Calculated properties

compound	space group	case	measured	method	result
Sb2GaPAs2	Immm	under 2 GPa	-	DFT-PBEsol	lattice parameter a 3.893 Å; lattice constant b 5.569 Å; unit-cell parameter c 11.58 Å; density 6.536 g/cm3; nearest-neighbor distance averaged over all atoms 2.684 Å; ⟨dNN⟩ (Sb site, 6-fold coordination) 2.787 Å
Fe3CoB4	Pm	+1.5% uniaxial strain along [010]	-	DFT-PBE	lattice parameter a 3.957 Å; lattice constant b 3.015 Å; unit-cell parameter c 5.328 Å; density 7.047 g/cm3; nearest-neighbor distance averaged over all atoms 1.964 Å; min. Co–1NN distance 2.094 Å
VCaLi2F8	I-4	-	-	PBE+U	lattice parameter a 5.099 Å; unit-cell parameter c 10.24 Å
Sn6GeSi9	R3m	-	-	DFT-PBE	lattice parameter a 4.189 Å; unit-cell parameter c 82.39 Å; density 4.128 g/cm3; nearest-neighbor distance averaged over all atoms 2.476 Å
TiZrBa2S6	P-3m1	-	-	DFT-PBEsol	lattice parameter a 6.719 Å; unit-cell parameter c 5.974 Å; density 4.309 g/cm3; nearest-neighbor distance averaged over all atoms 2.628 Å; min. S–1NN distance 2.434 Å; distance from sulfur to the furthest atom in its first coordination sphere 2.522 Å
Sc2Ge2Te5	P-3m1	-1.2% uniaxial strain along [0001]	-	rev-vdW-DF2	lattice parameter a 4.179 Å; unit-cell parameter c 16.86 Å; density 5.687 g/cm3; nearest-neighbor distance averaged over all atoms 2.913 Å; min. Ge–1NN distance 2.959 Å; distance from germanium to the furthest atom in its first coordination sphere 2.989 Å
MoTiN2	P4/mmm	-	-	DFT-PBE	lattice parameter a 3.031 Å; unit-cell parameter c 4.309 Å; density 7.211 g/cm3; nearest-neighbor distance averaged over all atoms 2.143 Å
InGa2BAs4	Pm	(001) plane strained biaxially by +2.4%	-	DFT-r2SCAN	lattice parameter a 6.680 Å; lattice constant b 3.994 Å; unit-cell parameter c 6.727 Å; density 5.226 g/cm3; nearest-neighbor distance averaged over all atoms 2.326 Å; min. B–1NN distance 2.119 Å
Co3RuSi4	R3	(0001) plane strained biaxially by -0.75%	-	DFT-PBE	lattice parameter a 6.334 Å; unit-cell parameter c 7.918 Å; density 7.066 g/cm3; nearest-neighbor distance averaged over all atoms 2.322 Å; min. Ru–1NN distance 2.381 Å; distance from ruthenium to the furthest atom in its first coordination sphere 2.804 Å
Ir6LaLuB4	P6/mmm	under uniaxial strain of +1.5% in the [0001] direction	-	DFT-PBE	lattice parameter a 5.450 Å; unit-cell parameter c 6.470 Å; density 15.07 g/cm3; nearest-neighbor distance averaged over all atoms 2.390 Å; min. B–1NN distance 2.227 Å; distance from boron to the furthest atom in its first coordination sphere 2.286 Å
MgGeN2	Ima2	-	MgGeN2 (Pna21): density 4.41 g/cm³ (X-ray density, X-ray powder diffraction)	DFT-PBE	lattice parameter a 5.536 Å; lattice constant b 7.520 Å; unit-cell parameter c 5.291 Å; density 3.768 g/cm3; nearest-neighbor distance averaged over all atoms 1.893 Å
cubic CsGeBr3	Pm-3m	-	-	DFT-r2SCAN	lattice parameter a 5.556 Å; density 4.311 g/cm3; nearest-neighbor distance averaged over all atoms 3.008 Å
Sn2NiCo	Pmm2	under uniaxial strain of +2.4% in the [100] direction	-	DFT-PBE	lattice parameter a 3.503 Å; lattice constant b 3.623 Å; unit-cell parameter c 5.290 Å; density 8.781 g/cm3; nearest-neighbor distance averaged over all atoms 2.553 Å; min. Co–1NN distance 2.555 Å
NbNi3Li2O8	P6_3mc	(0001) plane strained biaxially by -1.5%	-	DFT-PBE	lattice parameter a 5.733 Å; unit-cell parameter c 9.679 Å; density 4.953 g/cm3; nearest-neighbor distance averaged over all atoms 1.884 Å; min. Ni–1NN distance 1.874 Å; distance from nickel to the furthest atom in its first coordination sphere 2.047 Å
orthorhombic BaI2	Pnma	under uniaxial strain of +1.5% in the [100] direction	BaI2 (Pnma): a = 8.922, b = 5.304, c = 10.695 Å (quoted from Brackett et al., on the paper's own axes); unstrained BaI2 (Pnma): density 5.1 g/cm³ (298 K)	DFT-PBE	lattice parameter a 9.105 Å; lattice constant b 5.389 Å; unit-cell parameter c 10.80 Å; density 4.901 g/cm3; nearest-neighbor distance averaged over all atoms 3.542 Å; min. Ba–1NN distance 3.518 Å
In2SbBi	P4mm	-	-	PBE+D3(BJ)	lattice parameter a 4.881 Å; unit-cell parameter c 4.783 Å; density 8.165 g/cm3; nearest-neighbor distance averaged over all atoms 3.075 Å; min. Bi–1NN distance 3.116 Å; distance from bismuth to the furthest atom in its first coordination sphere 3.116 Å
TaPt3	Pmmn	-	a = 4.56, b = 5.538, c = 4.874 Å (diffraction, on the paper's own axes)	DFT-r2SCAN	lattice parameter a 4.590 Å; lattice constant b 5.571 Å; unit-cell parameter c 4.894 Å; density 20.33 g/cm3; nearest-neighbor distance averaged over all atoms 2.779 Å; min. Pt–1NN distance 2.774 Å
MnCrB8	P2/m	-	-	DFT-PBE	lattice parameter a 4.664 Å; lattice constant b 2.895 Å; unit-cell parameter c 5.413 Å; density 4.394 g/cm3; nearest-neighbor distance averaged over all atoms 1.785 Å; lattice angle β of the conventional cell 90.10 °
ZnHg2Te3	Imm2	-	-	DFT (LDA)	lattice parameter a 4.438 Å; lattice constant b 13.31 Å; unit-cell parameter c 6.298 Å; density 7.580 g/cm3; nearest-neighbor distance averaged over all atoms 2.661 Å; min. Zn–1NN distance 2.595 Å
MnN	I-4m2	+1.5% biaxial strain in the (001) plane	-	DFT-PBE	lattice parameter a 3.080 Å; unit-cell parameter c 4.237 Å; density 5.698 g/cm3; nearest-neighbor distance averaged over all atoms 1.869 Å; min. Mn–1NN distance 1.869 Å; distance from manganese to the furthest atom in its first coordination sphere 1.869 Å
Zn5S3Se2	R3m	-	-	DFT-PBEsol	lattice parameter a 3.865 Å; unit-cell parameter c 47.48 Å; density 4.713 g/cm3; nearest-neighbor distance averaged over all atoms 2.350 Å; min. S–1NN distance 2.315 Å; distance from sulfur to the furthest atom in its first coordination sphere 2.350 Å
Mo2WN3	P-3m1	(0001) plane strained biaxially by +3%	-	DFT-PBEsol	lattice parameter a 2.915 Å; unit-cell parameter c 16.76 Å; density 11.25 g/cm3; nearest-neighbor distance averaged over all atoms 2.180 Å; min. N–1NN distance 2.175 Å; distance from nitrogen to the furthest atom in its first coordination sphere 2.205 Å
Ge5SiN8	Pm	(100) plane strained biaxially by -2%	-	DFT-PBEsol	lattice parameter a 8.035 Å; lattice constant b 2.993 Å; unit-cell parameter c 7.828 Å; density 5.074 g/cm3; nearest-neighbor distance averaged over all atoms 1.792 Å; min. N–1NN distance 1.730 Å
Ti2SnBa3O9	P4/mmm	under 4 GPa	-	DFT-PBE	lattice parameter a 4.050 Å; unit-cell parameter c 12.11 Å; density 6.440 g/cm3; nearest-neighbor distance averaged over all atoms 2.167 Å; min. Ti–1NN distance 1.964 Å; distance from titanium to the furthest atom in its first coordination sphere 2.025 Å